DFT results

| compound | space group | system | functional | remark | calculated E_gap [eV] | measured |
|---|---|---|---|---|---|---|
| CsKF2 | R-3m | cell parameters taken from RbKF2 | DFT-HSE06 | - | 8.02 | - |
| Sr6SnO8 | Fm-3m | - | rev-vdW-DF2 | - | 2.26 | - |
| Y2ZnIn | P4/mmm | under uniaxial strain of +2.4% in the [001] direction, other dimensions fixed | DFT-HSE06 | - | 0.00 | - |
| Ge4S2SeTe | Cm | at 0.5 GPa | B3LYP | - | 0.96 | - |
| Mg4ScAg | P4/mmm | - | DFT-HSE06 | - | 0.00 | - |
| hexagonal InFeO3 | - | - | DFT-PBEsol | not the ground state | 0.00 | - |
| InAlPAs | Pmm2 | uniaxial strain ∥ [001]: -0.75% | evGW0@r2SCAN | - | 1.75 | - |
| ScGaAlN3 | Imm2 | uniaxial strain ∥ [010]: +0.75% | revPBE0 | - | 3.70 | - |
| Mg2YSbO6 | R-3 | on the lattice of Mg2BiSbO6 | DSH | - | 6.99 | - |
| strontium gallate | Pnma | - | DFT-r2SCAN | - | 3.65 | SrGa2O4 (phase not stated): optical gap 4.7 eV (optical absorption) |
| SrZn2Ge2 | P-3m1 | cell parameters taken from SrSn2Ge2 | WC | - | 0.00 | unstrained SrZn2Ge2 (I4/mmm): band gap 0 eV (metallic, no gap) |
| orthorhombic CsPbBr3 | Pnma | +1.6% uniaxial strain along [010] | LAK | - | 3.34 | - |
| In2TeSe | Cm | under uniaxial strain of +3% in the [010] direction, other dimensions fixed | HSE06+D3 | - | 1.02 | - |
| PtRh3 | Cmmm | on the lattice of PtPd3 | DFT-HSE06 | - | 0.00 | - |
| NiAuBi3 | P21/m | +6.75% shear strain between [010] and [001] | DFT-HSE06 | - | 0.00 | - |
| Sn4PbGeSi2 | I-4 | - | HISS | doubtful | 0.40 | - |
| Au3BiTe4 | C2/m | - | DFT-HSE06 | - | 0.00 | - |
| BaCaScTaO6 | F-43m | - | r2SCAN+D3(BJ)-ATM | - | 3.69 | - |
| Na3SbS4 | I-43m | - | DFT-HSE06 | - | 3.21 | - |
| ZrHfNbN3 | P3m1 | - | optPBE-vdW | - | 0.00 | - |
| AlIn3SbAs3 | Pm | - | DFT-PBEsol | - | 0.00 | - |
| RaPbSeO6 | P312 | - | DFT-HSE06 | - | 2.94 | - |
| h-boron nitride | - | [0001], [1-100] shear strain component = +1.5% | MS2 | - | 4.63 | unstrained BN (hexagonal, P63/mmc): band gap 6.4 eV (approximate) |
| Cs2ThCl5I | I4mm | - | optB88-vdW | - | 3.78 | - |